Computed values

Within DFT-PBE, CdZrTa<sub>2</sub>O<sub>8</sub> (No. 8) is found to have a formation energy from the elements of -2.62 eV atom⁻¹.

SnNb<sub>3</sub>Ge<sub>4</sub> (No. 25) was studied in DFT-PBEsol, where its density of states within about 0.2 eV of the Fermi energy equals 0.600 states/eV per atom.

Within SevenNet-0+D3(BJ) (machine-learned potential), γ-CuI is found to have an average volume per atom of 26.4 Å³/atom. As measured, it has a volume of 27.74 Å³/atom (diffraction).

Within MACE-MPA-0 (machine-learned potential), CoAgAl (No. 107) (remark: without LO-TO splitting) is found to have a maximum zone-center phonon frequency (no LO-TO splitting) of 269 cm^-1.

NiPtGeSi (No. 31) was studied in DFT-PBEsol, where its density of states within about 0.2 eV of the Fermi energy equals 0.287 states/eV per atom.

NaNbO<sub>3</sub> (No. 160) (+1.5% (0001) biaxial strain, out-of-plane dimension fixed) was studied in DFT-PBE, where its distance from oxygen to the closest atom in its first coordination shell equals 1.891 Å and its longest O bond length in the first coordination shell equals 2.166 Å.

Within CHGNet 0.3.0 (machine-learned potential), Zr<sub>2</sub>TiPtSi<sub>4</sub> (No. 6) (+2% (100) biaxial strain, out-of-plane dimension fixed) is found to have a strain energy per atom of 8.258 meV atom⁻¹ and a direction-averaged in-plane stress σ<sub>ip</sub> (positive for tension) of 3.684 GPa.

W2MoS6 (P3m1) (+1.5% biaxial strain in the (0001) plane) was studied in PET-MAD-S 1.6+D3(BJ) (machine-learned potential) (remark: without LO-TO splitting), where its maximum zone-center phonon frequency (no LO-TO splitting) equals 435 cm^-1.

TaNbN2 (P-6m2) (P-6m2 order with 25% unlike pairs) was studied in DFT-PBE, where its formation energy from the elements equals -1.18 eV atom⁻¹.

Ni<sub>2</sub>HgSn (No. 183) was studied in SCAN (remark: doubtful: it includes the strain energy of another functional's geometry), where its relative energy E<sub>rel</sub> (reference: P-6m2 ordering) equals 8.747 meV atom⁻¹.

Within BLYP, ordered InSb<sub>0.25</sub>As<sub>0.75</sub> (No. 215) (remark: doubtful) is found to have a wavenumber of the lowest-lying optical phonon at the Brillouin zone centre (negative if imaginary) of 49.71 cm^-1.

Zr<sub>3</sub>GeO<sub>8</sub> (No. 71) ([010] axis strained uniaxially by +1%) was studied in PET-MAD-S 1.6 (machine-learned potential), where its strain energy per atom equals 1.422 meV atom⁻¹ and its uniaxial stress σ (positive in tension) equals 3.835 GPa.

Within PET-OMAD-S (machine-learned potential), ZnTaSb<sub>2</sub> (No. 160) is found to have a c<sub>44</sub> of 0.90 GPa, an isotropic Poisson ratio (VRH) of 0.482, a longitudinal wave velocity of the polycrystalline aggregate of 2.573 km/s, a shear sound speed (polycrystalline) of 0.485 km/s and an elastic Debye temperature θ<sub>D</sub> of 53.80 K.

AuBiSe<sub>2</sub> (No. 156) (external pressure of 8 GPa) was studied in DFT-PBEsol (remark: doubtful), where its c-axis lattice parameter equals 7.424 Å.

Within DFT-PBE, zinc-blende HfC (F-43m) is found to have an electron effective mass m* of 0.46 m_e.

NbW<sub>3</sub>S<sub>8</sub> (No. 25) ([001] axis strained uniaxially by +2.4%) was studied in PBE+D3(BJ), where its density of states within about 0.4 eV of the Fermi energy equals 0.226 states/eV per atom, its strain energy per atom equals 6.679 meV atom⁻¹ and its uniaxial stress σ (positive in tension) equals 5.075 GPa.

HfMoZr2S8 (C2/m) was studied in DFT-PBE, where its magnetization M equals 0.13 μB/atom.

A freestanding sheet of SnS (uniaxially strained by +3.2% along a shortest lattice vector) was studied in DFT (LDA), where its strain energy per atom equals 3.691 meV atom⁻¹ and its uniaxial membrane stress (negative in compression) equals 0.938 N/m.

PtAu (No. 123) was studied in PBEsol+SOC, where its density of states within about 0.2 eV of the Fermi energy equals 0.727 states/eV per atom and its ⟨v<sub>F</sub>⟩ equals 5.135 10⁵ m/s.

β-AgLi (No. 221) was studied in DFT-PBE, where its average volume per atom equals 16.0 Å³/atom. In experiments on it, the volume is 15.90 Å³/atom (diffraction).

Within PET-OMat-S (machine-learned potential), WTi3Si4 (Pm) (+0.5% uniaxial strain along [100]) is found to have a strain energy per atom of 0.351 meV atom⁻¹ and a uniaxial stress σ (positive in tension) of 1.484 GPa.

Within DFT-PBE, fluorite CaF<sub>2</sub> (+1% equibiaxial strain in (111)) is found to have an average volume per atom of 14.3 Å³/atom. As measured, unstrained CaF2 (Fm-3m) has a volume of 13.59 Å³/atom (diffraction).

delafossite CuInO<sub>2</sub> (No. 166) (+0.8% equibiaxial strain in (11-20)) was studied in SevenNet-l3i5 (machine-learned potential), where its strain energy per atom equals 1.346 meV atom⁻¹ and its direction-averaged in-plane stress σ<sub>ip</sub> (positive for tension) equals 1.889 GPa.

Within DFT-PBE, La<sub>2</sub>CuMn<sub>3</sub>Ge<sub>4</sub> (No. 115) is found to have a magnetization M of 0.35 μB/atom.

CoNiSb<sub>6</sub> (No. 12) was studied in DFT-PBE, where its average volume per atom equals 24.1 Å³/atom.

ordered PtGe<sub>0.25</sub>Si<sub>0.75</sub> (No. 6) ([100] axis strained uniaxially by +1.2%) was studied in DFT-PBEsol, where its unit-cell parameter a equals 5.697 Å, its b-axis length equals 3.599 Å, its c-axis lattice parameter equals 5.962 Å, its density ρ equals 12.73 g cm⁻³, its avg. NN distance r<sub>NN</sub> equals 2.435 Å and its distance from germanium to the closest atom in its first coordination shell equals 2.507 Å.

In<sub>2</sub>Ga<sub>2</sub>Se<sub>3</sub>Te (No. 156) (+2.25% [11-20]/[1-100] shear strain) was studied in PET-OMat-S+D3(BJ) (machine-learned potential), where its strain energy per atom equals 0.900 meV atom⁻¹ and its tangential stress equals 0.472 GPa.

Ga<sub>4</sub>P<sub>2</sub>AsSb (No. 8) (+2.25% [100]/[010] shear strain) was studied in GFN1-xTB (tight binding), where its strain energy per atom equals 0.930 meV atom⁻¹ and its tangential stress equals 0.545 GPa.

t-ZrO<sub>2</sub> ([110] axis strained uniaxially by -2.25%) was studied in GW (G0W0@PBE), where its calculated min. direct gap equals 5.592 eV. As measured, ZrO2 (tetragonal, P42/nmc) has a smallest direct gap of 5.87 eV (film, nanostructure, 5 nm layers in Al2O3 nanolaminate, Al2O3 absorption subtracted, optical transmission and reflection).

Ga5Al5C6N2 (P3m1) was studied in MACE-MPA-0 (machine-learned potential), where its average volume per atom equals 11.9 Å³/atom.

Within DFT-r2SCAN, Cs<sub>2</sub>NaAlF<sub>6</sub> (No. 225) is found to have an average volume per atom of 15.8 Å³/atom. Experiment gives Cs2NaAlF6 (R-3m) a volume of 16.46 Å³/atom (diffraction).

ordered MnS<sub>0.8</sub>Se<sub>0.2</sub> (No. 160) was studied in DFT-PBE, where its magnetization M equals 2.49 μB/atom.